crystal  symmetry  system  observed  functional  remark  result
Zr2InZn  P4/mmm, tetragonal  -  -  r2SCAN+SOC  -  heat of formation -0.35 eV/atom
HfTaAl2  P4/mmm, tetragonal  -  -  GGA-PBEsol  -  lowest ω_opt(Γ) (< 0 if imaginary) 161.3 cm^-1
In3AlAs2Sb2  Fmm2  -  -  GGA-PBEsol  without LO-TO splitting  highest Γ-point phonon frequency 315 cm^-1
Ag2SiSe3  P21/c, monoclinic  -  -  GGA-PBEsol  -  ρ_calc 5.723 g cm⁻³; average nearest-neighbor distance ⟨d_NN⟩ 2.389 Å; a 6.719 Å; cell length b 6.867 Å; lattice constant c 13.65 Å; angle β between the conventional lattice vectors a and c 117.6 °
Mg3HgO4  P-43m, cubic  -  -  GGA-PBEsol  -  heat of formation -2.03 eV/atom
Li2SiS3  Cc, monoclinic  -  -  GW (G0W0 from r2SCAN)  -  calculated E_g 5.11 eV
Zn6S5Te  Cm, monoclinic  -  -  GGA-PBEsol  -  electron effective mass m* 0.15 m_e
BaZn2Ni  R-3m, rhombohedral  -  -  MACE-MPA-0 (machine-learned potential)  without LO-TO splitting  highest Γ-point phonon frequency 183 cm^-1
InGaN2  P3m1  at 6 GPa  In0.5Ga0.5N (alloy, wurtzite, P63mc): band gap 1.75 eV (film, 295 K, optical absorption)  TASK  -  calculated min. direct gap 1.327 eV
TiNbC  R3m  -  -  GGA-PBEsol  -  K_0 184 GPa
PMCA Cu2ZnSnSe4  -  -  -  WC  -  DOS within ~0.4 eV of E_F 0.241 states/eV per atom
PbGeSi4  Cm, monoclinic  -  -  PET-OMat-S (machine-learned potential)  -  heat of formation 0.18 eV/atom
AlSiCN  P3m1, trigonal  -  -  HSE  -  calculated min. direct gap 5.414 eV
Cs5CuSbAs  R3m, rhombohedral  -  -  HSE  -  lowest ω_opt(Γ) (< 0 if imaginary) 27.92 cm^-1
CaY3Au4Li4  Cm  -  -  r²SCAN  -  ρ_calc 7.446 g cm⁻³; average nearest-neighbor distance ⟨d_NN⟩ 2.738 Å; a 8.773 Å; cell length b 7.447 Å; lattice constant c 8.780 Å; angle β between the conventional lattice vectors a and c 119.2 °
Sc2AlIn3Se6  Cm, monoclinic  -  -  GGA-PBEsol  -  heat of formation -0.97 eV/atom
Cs2MgH4  I4/mmm, tetragonal  -1.6% [100] uniaxial strain  -  HSE  -  lowest ω_opt(Γ) (< 0 if imaginary) 60.83 cm^-1
MgCu2GeTe4  I-42m  -  -  PET-OMAD-S (machine-learned potential)  -  K_0 49 GPa
In3Ga2Bi5  R3m, rhombohedral  -  -  PET-OMAD-S (machine-learned potential)  -  arithmetic mean of the Voigt and Reuss shear moduli 14.56 GPa; isotropic Young's modulus in the Voigt–Reuss–Hill (VRH) scheme 38.52 GPa; elastic modulus C11 57.96 GPa; elastic modulus C12 25.90 GPa; elastic modulus C13 23.48 GPa; elastic modulus C33 64.64 GPa
K2SnGeTe4  Fmm2  -  -  MACE-MPA-0 (machine-learned potential)  -  lowest ω_opt(Γ) (< 0 if imaginary) 24.08 cm^-1
KLiAl2Si2  P4mm  -  -  r²SCAN  -  cell volume per atom 23.0 Å³/atom
Hg5Se2Te3  R3m, rhombohedral  with the lattice vectors of Cd5Se2Te3  -  HSE  -  calculated E_g 0.00 eV
Cu3VS3Se  R3m, rhombohedral  -  -  GGA-PBEsol  -  electron effective mass m* 1.60 m_e
CaPdTe  P-6m2  -  -  rev-vdW-DF2  -  cell volume per atom 24.9 Å³/atom